We ran r2SCAN on LaHf2NbN4 (P21/m) and found that its magnetization M is 0.00 Bohr magnetons per atom.
We ran r²SCAN+rVV10 on In3Se2S (Pnnm) and found that its magnetization M is 0.00 Bohr magnetons per atom.
When the (112) surface of K4Li3Tl2Ga3F18 (Immm) is calculated with r2SCAN, the surface formation energy is 0.46 J m-2.
We ran r2SCAN on RhPt4 intermetallic (I4/m, No. 87) and found that its highest magnetic moment on any atom is 1.01 Bohr magnetons, its volume magnetization μ_0M is 0.36 T, its abs(P(E_F)) is 7 % and its energy advantage of parallel spin alignment over the best alternative arrangement is 44 meV per magnetic atom.
We ran r2SCAN on C40 TiSi2 (P6222) and found that its magnetization M is 0.00 Bohr magnetons per atom.
When the (01-15) surface of Ag2Al3C (P-3m1) is calculated with r2SCAN, the surface formation energy is 0.96 J m-2.
When Sc3SiB4 (P-6m2, No. 187) is calculated with r2SCAN, the atomic volume is 12.2 A^3/atom.
We ran r2SCAN on Cu2GeSe2S (Imm2, No. 44) and found that its magnetization M is 0.00 Bohr magnetons per atom.
When TbFeSi (P4/nmm) is calculated with PBEsol, the D_calc is 7.82 g/cm^3, the decomposition energy (negative if stable) is -55 meV atom⁻¹ and the DOS at E_F is 1.00 per eV per atom.
Experimentally, NiSe2 (Pa-3) has a volume of 17.67 Å³/atom (diffraction). We ran r²SCAN+rVV10 on marcasite-type nickel diselenide and found that its atomic volume is 18.4 A^3/atom.
We ran r2SCAN on the copper hafnium nitride CuHf2N3 (R-3m, No. 166) and found that its shear modulus G is 60 GPa and its E is 164 GPa.
We ran r2SCAN on the (116) surface of V6WRu (I4/mmm) and found that its surface formation energy is 3.17 J m-2.
We ran r2SCAN on Ag2CdSiTeS3 (Cm, No. 8) and found that its D_calc is 4.98 g/cm^3, its decomposition energy (negative if stable) is 72 meV atom⁻¹ and its energy of cohesion is 3.28 eV atom⁻¹.
We ran r²SCAN+rVV10 on Cs2Cd2AsBr3 (P-4m2, No. 115) and found that its calculated E_g is 1.40 eV.
We ran G₀W₀@r²SCAN (with r²SCAN's spin-orbit coupling added) on Mg4PoSe3 (P-6m2, No. 187) and found that its calculated direct bandgap E_g,dir (G0W0 with SOC) is 0.80 eV and its calculated G0W0+SOC direct–fundamental gap difference is 0.00 eV.
We ran r²SCAN+rVV10 on the rubidium gallium telluride RbGa3Te4 (P2/m, No. 10) and found that its calculated E_g is 0.78 eV.
When ScZrNi intermetallic (P4/mbm, No. 127) is calculated with r2SCAN, the D_calc is 5.77 g/cm^3, the decomposition energy (negative if stable) is 99 meV atom⁻¹, the energy of cohesion is 5.05 eV atom⁻¹ and the DOS at E_F is 1.11 per eV per atom.
We ran the study of adsorption in HSE06 (starting from r²SCAN's structures) on a (110) slab of copper chromium hafnium sulfide CuCrHfS4 (Imma, No. 74) (slab: large) and found that its energy of adsorption of CO from the Heyd–Scuseria–Ernzerhof (HSE06) functional is -0.68 eV.
When a (100) slab of yttrium nickel germanide Y3Ni8Ge8 (I4/mmm, No. 139) (ISPIN = 1) is calculated with r2SCAN, the workfunction is 4.23 eV.
We ran r²SCAN+rVV10 on the lanthanum antimonide La2Sb (I4/mmm, No. 139) and found that its magnetization M is 0.00 Bohr magnetons per atom.
When Sc4TeS5 (C2) is calculated with r²SCANh, the atomic volume is 22.6 A^3/atom.
We ran r2SCAN on ThPd3 (Pm-3m) and found that its D_calc is 12.38 g/cm^3, its decomposition energy (negative if stable) is 42 meV atom⁻¹, its energy of cohesion is 5.47 eV atom⁻¹ and its DOS at E_F is 0.38 per eV per atom.
We ran r²SCAN+rVV10 on CsInSbTe (C2/c, No. 15) and found that its magnetization M is 0.00 Bohr magnetons per atom.
We ran r2SCAN on the titanium rhenium silicide TiRe2Si2 (I4/mmm, No. 139) and found that its ΔE_f is -0.65 eV atom⁻¹.